Simulation summary

At the DFT-PBE level, a freestanding sheet of trigonal NbBiCl [P3m1, no. 156] (thickness of 4 layers) (remark: doubtful: the differences between the cells may be largely numerical noise or rounding) shows a near-Fermi-level density of states (DOS, window half-width ≈ 0.2 eV) of 0.560 states/eV per atom.

According to WC, orthorhombic ordered NbAs$_{0.5}$P$_{0.5}$ (100) [Imm2, no. 44] (8.5 Å thick film) has a WF of 4.3 eV.

At the DFT-r2SCAN level, MgAgSb [F-43m] shows a near-Fermi-level density of states (DOS, window half-width ≈ 0.4 eV) of 0.125 states/eV per atom.

According to r2SCAN+D3(BJ), cubic Mg$_{2}$Si (110) [Fm$\bar{3}$m, no. 225] (6.7 Å thick film) has an E$_{vac}$ − E$_{VBM}$ of 4.1 eV.

According to HSE06@PBE, a N$_{O}$ center (next to 3 Al and 1 Ga) in monoclinic GaAlO$_{3}$ (dopant: N, 8.33%) has a calculated widest gap in the density of states around E$_{F}$ of 2.141 eV, a calculated energy of the lowest unoccupied state relative to the highest occupied state of 1.764 eV, a total spin moment per cell of 1 μB and a maximum local spin moment of 0.241 μB. In the lab, GaAlO3 (alloy, R-3c) shows a band gap of 6.45 eV (film, XPS energy-loss onset).

At the DFT-PBE level, a neutral O$_{i}$ center in B27-TiB (32-atom supercell, Ti-rich conditions) shows an energy of formation of -2.3 eV.

According to PBE0@PBE, trigonal BaAg$_{2}$S$_{2}$ (11$\bar{2}$0) [P$\bar{3}$m1, no. 164] (8.6 Å thick film) has an electron affinity χ of 2.3 eV.

According to DFT-PBE, the (010) surface of monoclinic HfO2 [P21/c] (10.4 Å film) has a calculated lowest direct bandgap of 1.710 eV. Measurements on bulk HfO2 (monoclinic, P21/c) find a smallest direct gap of 5.61 eV (powder, 300 K, diffuse reflectance).

According to DFT-PBE, orthorhombic ordered W$_{0.75}$Mo$_{0.25}$Ge$_{0.25}$Si$_{1.75}$ [Pmm2, no. 25] has a near-Fermi-level density of states (DOS, window half-width ≈ 0.4 eV) of 0.139 states/eV per atom.

At the DFT-PBEsol level, the (11-20) surface of RuIr [R-3m] (8.1 Å film) shows a near-Fermi-level density of states (DOS, window half-width ≈ 0.2 eV) of 1.332 states/eV per atom.

At the DFT-r2SCAN level, a neutral Nb-on-Ta antisite in TaNb2N3 [P-6m2] (24-atom cell) shows a near-Fermi-level density of states (DOS, window half-width ≈ 0.4 eV) of 0.085 states/eV per atom.

At the PW91 level, a neutral Sc$_{Y}$ center (site 3 of 3) in monoclinic Y$_{3}$Sc$_{2}$InN$_{6}$ [Pm, no. 6] (calculated in a cell of 24 atoms) shows a calculated widest gap in the density of states around E$_{F}$ of 0.633 eV and a calculated energy of the lowest unoccupied state relative to the highest occupied state of 0.633 eV.